Crystal; Space group; Case; Method; Remark; Calculated band gap [eV]; lab value
Co2 Fe3 Ni1; No. 10; -; HSE; doubtful: the cell isn't fully relaxed; 0.0; -
LuMoN3; Ama2; -; SCAN+rVV10; -; 1.2; -
PtTe; R-3m; +1.2% uniaxial strain along [1-100]; r2SCAN+rVV10; -; 0.0; unstrained PtTe (R-3m): band gap 0 eV (a metal, no gap)
Ba1 Hg2; No. 74; in the BaIn2 lattice; LDA; doubtful; 0.0; -
Pb2AlTaO6; Fm-3m; at 4.5 GPa; HSE; -; 3.8; -
I1 O2 Sb1 Sn1; No. 107; -; GW (G0W0@PBEsol); -; 1.9; -
ordered Ga0.75Al0.25P0.5As0.5; No. 156; -; r2SCAN50; -; 4.1; -
Mg5ZnO6; P-3m1; +2.25% biaxial strain in the (0001) plane, other dimensions held; HSE; -; 5.1; -
Hf2 N4 Ti1 V1; No. 25; in the Hf2ZrTiN4 lattice; HSE; -; 0.0; -
Ir1 Sb1 Te1; No. 31; -; HISS; doubtful; 0.9; -
Au2 Si2 Y1; No. 139; -; HSEsol; -; 0.0; -
Al1 Ca3 Ga2 Nb1 O14 Si2; No. 5; -; sX-LDA; -; 5.2; -